DFT results

We ran HSE06 on Y₂Te₃ (C2/m) and found that its calculated minimum direct band gap is 1.98 eV and its calculated fundamental gap including spin–orbit effects is 1.13 eV. We ran HSE06 on ZnSi₅P (P3̄m1) and found that its calculated minimum direct band gap is 1.32 eV. When Ir₂(SO₄)₃ (Ia3̄d) is calculated with HSE06, the calculated minimum direct band gap is 3.87 eV, the calculated fundamental gap including spin–orbit effects is 3.80 eV, the density ρ is 5.59 g/cm^3 and the energy above the convex hull of competing phases is 68 meV atom⁻¹. We ran HSE06 on Sr2GdTaO6 (P21/c) and found that its calculated minimum direct band gap is 5.30 eV. When Na₂Ba₃O₄ (P3̄m1) is calculated with HSE06, the calculated minimum direct band gap is 4.37 eV. We ran PBEsol on Zn₃Re₄Si₅O₆N₁₀ (R3m) and found that its calculated minimum direct band gap is 2.26 eV. We ran r2SCAN on mullite-type Bi₂Ga₄O₉ and found that its calculated minimum direct band gap is 3.46 eV. In experiments on it, the band gap is 2.75 eV (powder). When RbGeB₃O₇ (Pna2₁) is calculated with HSE06, the calculated minimum direct band gap is 6.70 eV and the calculated fundamental gap including spin–orbit effects is 6.70 eV. When YBiFeCrO6 (Pc) is calculated with HSE06, the calculated minimum direct band gap is 2.73 eV, the density ρ is 7.31 g/cm^3 and the energy above the convex hull of competing phases is 42 meV atom⁻¹. When KNbTe₂ (R3m) is calculated with HSE06, the calculated minimum direct band gap is 1.05 eV and the calculated fundamental gap including spin–orbit effects is 0.88 eV. We ran HSE06 on InGaO₃ (R3̄) and found that its calculated minimum direct band gap is 3.62 eV, its calculated fundamental gap including spin–orbit effects is 3.46 eV, its density ρ is 6.97 g/cm^3 and its energy above the convex hull of competing phases is 59 meV atom⁻¹. Experiment gives InGaO3 (β-Ga2O3 type, C2/m) a band gap of 3.3 eV (approximate). When RbTaO₃ (R3m) is calculated with HSE06, the calculated minimum direct band gap is 4.51 eV and the calculated fundamental gap including spin–orbit effects is 3.78 eV.